Computed values

At the r²SCAN level, cubic praseodymium stannate (Pr₂Sn₂O₇) (No. 227) shows a crystal density of 6.91 g/cm3 and a formation energy with respect to competing phases of -126 meV/atom.
According to r2SCAN+U, trigonal V₃K₃O₈ (No. 164) has an E_f(V_O) at the surface of 4.46 eV.
According to r2SCAN+rVV10, tetragonal Zr₃SiO₈ (No. 121) has a formation energy of -3.6 eV/atom.
At the r²SCAN level, hexagonal V₂Ti₃Ge₃ (101̄0) (No. 193) shows a work function φ of 4.9 eV.
According to r²SCAN, monoclinic TiZr₄N₅ (3 1 2̄) (No. 12) has a work function φ of 2.2 eV.
At the r²SCAN level, monoclinic RhNiSb₆ (No. 12) shows an incompressibility of 87 GPa.
According to r²SCAN, monoclinic Sn₃NaSe₆ (No. 12) has a mean atomic volume of 29 Å³/atom.
According to HSE06, rhombohedral SnSi₄Te₄Se (No. 160) has a calculated VBM–CBM gap of 0.3 eV.
According to PBEsol, NaCl-type ThGe has a mean atomic volume of 27 Å³/atom. Measurements on it find a volume of 27.63 Å³/atom (diffraction).
According to r²SCAN, monoclinic Sn₈Be₈SbAs₁₂P₃ (1 0 0) (No. 5) (remark: may be polar) has a surface formation energy of 0.9 J m⁻².
According to r²SCAN, hexagonal Nb₂Sr₄O₉ (No. 176) has a magnetic moment of 0.0 Bohr magnetons per atom.
According to r2SCAN+D4, Ge2Te3 (P-31m) has a mean atomic volume of 30 Å³/atom.
At the r2SCAN+rVV10 level, orthorhombic NaSi₂N₃ (No. 36) shows a formation energy of -1.3 eV/atom.
At the HSE06 level, Pb4SnTeS4 (R3m) shows a valence-band Nv*K* at the HSE06 level of 1.4, a smallest principal hole effective mass (HSE06) of 0.10 m_0, a largest principal hole effective mass (HSE06) of 0.11 m_0, a minimum vertical separation between the two highest valence bands near the VBM (HSE06) of 0.72 eV, an assured hole Fermi surface complexity factor (HSE06) of 0.8 and an assured hole density-of-states effective mass (HSE06) of 0.10 m_0.
At the vdW-DF-cx level, rhombohedral Bi₂GeTe₄ (No. 166) shows a formation energy of -0.2 eV/atom. When Bi2GeTe4 (R-3m) is measured, the formation enthalpy is -149.8 kJ/mol (298 K, EMF).
According to r2SCAN+U, trigonal CrCeSbO₆ (No. 163) has a crystal density of 6.04 g/cm3 and a formation energy with respect to competing phases of 41 meV/atom.
According to r²SCAN, triclinic Ni₇Ta₃ (0 1 1̄) (No. 2) (treated as non-magnetic) has a surface formation energy of 2.6 J m⁻².
According to derived from a search for surface states (r2SCAN), orthorhombic HfLa₂Se₅ (No. 62) (remark: may differ on a face or cut of like energy) has a surface band gap as a percentage of the bulk gap at the semi-local level of 100 %.
According to r²SCAN, orthorhombic AuLa₃O (0 2 1) (No. 62) has a surface formation energy of 0.9 J m⁻².
At the r²SCAN level, trigonal Al₂CaSi₂ (0001) (No. 164) shows a work function φ of 4.3 eV.
At the r2SCAN+rVV10 level, orthorhombic ThSm₃As₄ (No. 65) (remark: 4f moments left out) shows a magnetic moment of 0.0 Bohr magnetons per atom.
According to r2SCAN+rVV10, tetragonal Pd₂BaSb₂ (1 0 3) (No. 139) has a surface formation energy of 0.7 J m⁻².
According to r2SCAN+rVV10, monoclinic Hf₆ScN (No. 15) has an incompressibility of 121 GPa.
At the r²SCAN level, orthorhombic Er₃S₄ (No. 65) shows a formation energy of -2.4 eV/atom.
At the r²SCAN level, cubic potassium niobate (KNbO₃) (No. 221) shows a crystal density of 4.68 g/cm3, a formation energy with respect to competing phases of 9 meV/atom and a cohesive energy per atom of 5.93 eV/atom. As measured, it has a density of 4.634 g/cm³ (cubic perovskite, calculated from crystal structure).
According to r²SCAN, trigonal In₁₈Ti₃₆ON₁₇ (No. 164) (treated as non-magnetic) has a formation energy of -1.2 eV/atom.
At the r²SCAN level, cubic Os₂ZrHf (No. 225) shows an incompressibility of 229 GPa.
At the HSE06 level, cubic HfCa₄₈Ge₇O₆₄ (No. 225) shows a calculated VBM–CBM gap of 4.5 eV.
At the HSE06 level, tetragonal MgGeTeO₆ (No. 102) shows a calculated VBM–CBM gap of 3.2 eV.
At the r²SCAN level, orthorhombic RhMg₂Ce (No. 63) (remark: the magnetic order is undecided) shows a magnetic moment of 0.0 Bohr magnetons per atom.
At the r²SCAN level, orthorhombic Hf₃CP (No. 63) shows a mean atomic volume of 16 Å³/atom.
At the r²SCAN level, rhombohedral Al₂CuPr (0001) (No. 166) shows an adsorption energy of intact CH₄ (r²SCAN) of -0.23 eV.